Computed values

* Tb5NiBi3 [#189]: DFT (PBE) ΔEf -0.7 eV atom⁻¹
* ScHfCo4 [#216]: r2SCAN meta-GGA (remark: doubtful: it includes the strain energy of another functional's geometry) ΔEf -0.2 eV atom⁻¹
* HGaO2 [Pa-3]: DFT (PBE) ΔEf -1.4 eV atom⁻¹ [experimental value: HGaO2 (Pnma): formation enthalpy -705.1 kJ/mol (powder, from solubility measurements and heat-capacity entropy)]
* ZnSnPAs [#24]: DFT (PBEsol) ΔEf -0.2 eV atom⁻¹